Computed values

According to r2SCAN meta-GGA, ScSi<sub>3</sub> (#63) has a calculated density of 3.03 g/cm^3, an energy above the lowest-energy combination of other phases of 198 meV atom⁻¹, a cohesive energy per atom of 4.74 eV per atom and a density of states at the Fermi energy of 0.42 per eV per atom.

At the r2SCAN meta-GGA level, B<sub>8</sub>NbRu<sub>4</sub>Zr<sub>3</sub> (#6) shows a calculated density of 7.89 g/cm^3, an energy above the lowest-energy combination of other phases of 47 meV atom⁻¹, a cohesive energy per atom of 6.87 eV per atom and a density of states at the Fermi energy of 0.25 per eV per atom.

At the r2SCAN+rVV10 level, F<sub>8</sub>SeSi (#2) shows an atomic volume of 13.4 Å^3/atom.

At the r2SCAN+rVV10 level, MgO<sub>4</sub>SnZr (#14) shows a formation energy from the elements of -2.82 eV per atom.

According to r2SCAN+U, iron(II) oxide (FeO) (#15) has a calculated density of 5.79 g/cm^3 and an energy above the lowest-energy combination of other phases of 14 meV atom⁻¹. Measurements on FeO (wüstite, Fm-3m) find a density of 5.9 g/cm³.

According to r2SCAN meta-GGA, Lu3Co2Si3 (Cmcm) has a max. atomic moment of 0.99 μB, a μ<sub>0M</sub> of 0.00 T, an absolute DOS spin polarization at E<sub>F</sub> of 0.00 % and a lowest energy among non-FM spin configurations, referenced to FM of -4.9 meV per magnetic atom.

According to r2SCAN meta-GGA, Ba<sub>2</sub>GeS<sub>4</sub> (#62) has a formation energy from the elements of -1.70 eV per atom.

At the r2SCAN+rVV10 level, Ga<sub>2</sub>S<sub>6</sub>SiZn (#1) shows a magnetization M of 0.00 μ_B/atom.

According to r2SCAN+rVV10, S<sub>5</sub>W<sub>2</sub> (#1) has a calculated density of 6.29 g/cm^3, an energy above the lowest-energy combination of other phases of 9 meV atom⁻¹ and a cohesive energy per atom of 5.37 eV per atom.

At the r2SCAN meta-GGA level, Ru2AgGe (P1) shows a formation energy from the elements of -0.07 eV per atom.

According to AFQMC on cohesion (with the RPA's size correction), AgBiTeSe (R3m) has an AFQMC cohesive energy of 2.85 eV per atom and a proportion of the cohesion energy arising from correlation effects of 75 %.

At the r2SCAN+U level, MgMn7O12 (Pa-3) shows a magnetization M of 1.35 μ_B/atom.

According to r2SCAN+U, LiFe(SO4)F (P1) has an atomic volume of 11.1 Å^3/atom.

At the r2SCAN+U level, RbCuCoF6 (P1) shows a formation energy from the elements of -2.30 eV per atom.

At the r2SCAN+rVV10 level, AlGaSe<sub>2</sub>Te (#9) shows a calculated density of 4.76 g/cm^3, an energy above the lowest-energy combination of other phases of 54 meV atom⁻¹ and a cohesive energy per atom of 3.62 eV per atom.

At the r2SCAN+U level, InTi2RuO5 (C2/m) shows a calculated bandgap energy of 0.52 eV.

According to r2SCAN+U+rVV10, perovskite copper selenite has a max. atomic moment of 0.71 μB, a μ<sub>0M</sub> of 0.20 T and a lowest energy among non-FM spin configurations, referenced to FM of 3 meV per magnetic atom. Experiment gives it a saturation moment per atom of 0.14 μB (powder, magnetometry). Experiment gives CuSeO3 (monoclinic, P21/c) an ordered moment of 0.73 μB (for Cu, 1.5 K, neutron diffraction).

According to Boltzmann equation in r2SCAN+rVV10, with Hg's mass set to 112.4, ordered Hg<sub>0.25</sub>Cd<sub>0.75</sub>Te (#215) (temperature: 300, mass of: Hg, mass: 112.4) has a r2SCAN Boltzmann-transport lattice thermal conductivity κ<sub>lat</sub> at 300 K, averaged over x, y and z, with the mass of one element artificially changed of 1.79 W/(m·K), a largest eigenvalue of κ<sub>lat</sub> (r2SCAN, phonon BTE, T = 300 K, one element's mass altered) of 1.79 W/(m·K), a r2SCAN BTE phonon thermal conductivity κ<sub>ph</sub> in the direction of poorest heat conduction at 300 K, with one element assigned a different mass of 1.79 W/(m·K), a r2SCAN-BTE phonon thermal conductivity anisotropy factor (highest/lowest direction) at 300 K after changing the atomic mass of one element of 1.00, an isotopically pure average lattice thermal conductivity at 300 K (r2SCAN, BTE, one element's mass changed) of 1.79 W/(m·K) and a mean relative phonon linewidth at 300 K (BTE, r2SCAN, one element's mass changed) of 4.34 %.

According to r2SCAN meta-GGA, Mn6PbSn (P-6m2) has a magnetization M of 1.01 μ_B/atom.

According to r2SCAN meta-GGA, CuLiN<sub>4</sub>Ni<sub>2</sub>Sr<sub>4</sub> (#69) has a magnetization M of 0.00 μ_B/atom.

At the r2SCAN+rVV10 level, Bi<sub>4</sub>F<sub>3</sub>IOTe<sub>3</sub> (#166) shows a magnetization M of 0.00 μ_B/atom.

At the r2SCAN meta-GGA level, the (101) face of magnesium aluminate (MgAl<sub>2</sub>O<sub>4</sub>) (#82) (remark: may be polar) shows a surface energy per unit area of 1.68 J m⁻². As measured, MgAl2O4 (spinel, Fd-3m) has a mean surface energy of 1.8 J/m² (surface enthalpy, derived indirectly, oxide melt solution calorimetry).

At the r2SCAN meta-GGA level, AlCu<sub>3</sub>Mn<sub>2</sub> (#166) shows a shear modulus μ of 89 GPa and a Young's modulus of elasticity of 214 GPa.

According to r2SCAN+U+rVV10, TiSnO2 (P21) has an atomic volume of 16.4 Å^3/atom.